First-principles data

r²SCAN predicts that Mg3ZnO4 (#65) (under 2 GPa) has a volume per atom of 9.3 A^3/atom.
LAK gives ScInGa2N4 (P3m1) (at 4.5 GPa) a volume per atom of 13.3 A^3/atom.
mBEEF predicts that Ga3NPSb (#156) (under 4 GPa) has a volume per atom of 18.8 A^3/atom.
PET-OMat-S (machine-learned potential) gives HfTe (#186) a volume per atom of 27.7 A^3/atom.
r2SCAN+rVV10 predicts that AlBN2 (#6) has a volume per atom of 9.4 A^3/atom.
EAM (force field) predicts that PdCu2 (#12) (under 4 GPa) has a volume per atom of 12.6 A^3/atom.
BEEF-vdW predicts that Sc2RuP (#38) has a volume per atom of 17.7 A^3/atom.
EAM (force field) gives Ni3Pd (#69) a volume per atom of 12.0 A^3/atom.
r2SCAN+rVV10 predicts that CoAuCu (P3m1) has a volume per atom of 13.6 A^3/atom.
PET-OMat-S (machine-learned potential) predicts that ScGaN2 (R-3m) has a volume per atom of 10.7 A^3/atom.
vdW-DF2 gives LaInSc2Te2 (#99) a volume per atom of 30.7 A^3/atom.
r²SCAN predicts that RbAuSeSO8 (#1) has a volume per atom of 15.5 A^3/atom.
vdW-DF-C09 predicts that SrCd3O4 (#221) has a volume per atom of 14.0 A^3/atom.
PET-OMAD-S (machine-learned potential) predicts that CdZn5S3Te3 (P3m1) has a volume per atom of 24.4 A^3/atom.
PET-MAD-S 1.6 (machine-learned potential) gives TiMoN2 (#58) a volume per atom of 9.9 A^3/atom.
As measured, GaSe (P63/mmc) has a volume of 24.24 Å³/atom (diffraction). HSE06+D3 predicts that gamma-GaSe has a volume per atom of 25.0 A^3/atom.
HSE predicts that Y2LuInO (P4/mmm) (at 15 GPa) has a volume per atom of 18.6 A^3/atom.
HSE predicts that HgPbS2 (#8) has a volume per atom of 29.7 A^3/atom.
HSE predicts that MgScPt (Cmcm) has a volume per atom of 18.7 A^3/atom.
r²SCAN predicts that In5AlP4Sb2 (P3m1) (+1.5% uniaxial strain along [1-100]) has a volume per atom of 27.9 A^3/atom.
When TeO3 (R-3c) is measured, the volume is 11.27 Å³/atom (diffraction). GGA-PBEsol predicts that TeO3 (#182) has a volume per atom of 11.1 A^3/atom.
LDA gives InCu (#194) (under 5 GPa) a volume per atom of 17.0 A^3/atom.
AM05 gives Cu2ZnBr4 (#111) a volume per atom of 25.2 A^3/atom.
MS0 predicts that HfTiN2S (#107) has a volume per atom of 18.3 A^3/atom.